Simulation summary

Formula	Space group	Method	Calculated energy gap [eV]	expt.
CaZnHf2O6	R-3	hybrid DFT (HSE06)	5.8	-
orthorhombic Zn5Si2O8(O2)	C2221, no. 20	DFT (r2SCAN)	2.3	-
cubic Cd2In3Sn3O12	I213, no. 199	DFT (r2SCAN)	0.0	-
LiBaN	P63/mmc	hybrid DFT (HSE06)	1.4	-
rhombohedral WTe3O12	R-3, no. 148	DD-RSH-CAM with spin-orbit coupling	5.0	-
tetragonal Tl3Cd8In2Te5F11	P-4m2, no. 115	hybrid DFT (HSE06)	1.4	-
pyrochlore Y2Hf2O7	Fd-3m	hybrid DFT (HSE06)	4.8	-
trirutile-type Al2TeO6	-	hybrid DFT (HSE06)	4.2	-
tetragonal BeGa2SiAs4	I-4, no. 82	an optimally tuned hybrid with spin-orbit coupling	1.6	-
trigonal SrLa4AcGa5HfO18	P3, no. 143	hybrid DFT (HSE06)	5.7	-
cubic gadolinium nitride (GdN)	Fm-3m, no. 225	r2SCAN+rVV10	0.0	GdN (Fm-3m): band gap 0.95 eV (film, 95 nm, optical absorption)
chalcopyrite BeGeAs2	-	hybrid DFT (HSE06)	1.3	-
orthorhombic YCu4Ga	Cmmm, no. 65	DFT (r2SCAN)	0.0	-
Ba2TiSnO6	Fm-3m	hybrid DFT (HSE06)	4.5	-
TeO3	R-3c	DD-RSH-CAM with spin-orbit coupling	4.2	band gap 3.1 eV (reanalysis of a published diffuse reflectance spectrum)
hexagonal niobium nitride (NbN)	P-62m, no. 189	DFT (r2SCAN)	0.0	NbN (Fm-3m): band gap 0 eV (a metal, no gap)
Ta2W2Re	I4/mmm	DFT (PBEsol)	0.0	-
tetragonal HfNi4Be2Si2	P4/mmm, no. 123	DFT (r2SCAN)	0.0	-
trigonal MgTi2N2	P-3m1, no. 164	vdW-DF-cx	0.0	-
LuTc2GeC	Cmcm	DFT (r2SCAN)	0.0	-
trigonal Ca4Bi2O9	P-3c1, no. 165	DFT (r2SCAN)	2.1	-
monoclinic Na2AlSi3ON5	Pc, no. 7	hybrid DFT (HSE06)	5.2	-
trigonal Y2O2(O2)	P31m, no. 157	G0W0 with spin-orbit coupling	6.3	-
hexagonal YGa3	P63/mmc, no. 194	DFT (r2SCAN)	0.0	-
TlInO2(OH)2	Pm	hybrid DFT (HSE06)	2.1	-
tetragonal ordered Hg0.5Cd0.5S	I-42d, no. 122	hybrid DFT (HSE06)	1.2	-
Mg(BF4)2	P4/nnc	GW (G0W0@r2SCAN)	13.7	-
monoclinic PbGa4O8	C2/m, no. 12	hybrid DFT (HSE06)	3.0	-
orthorhombic V2SiO4	Cmmm, no. 65	hybrid DFT (HSE06)	3.6	-
tetragonal BeZnGa4SnGeP8	P-42m, no. 111	G0W0 with spin-orbit coupling	1.6	-
rhombohedral calcium hafnate (CaHfO3)	R-3, no. 148	hybrid DFT (HSE06)	6.7	-
monoclinic GeSi2O6	C2, no. 5	hybrid DFT (HSE06)	6.8	-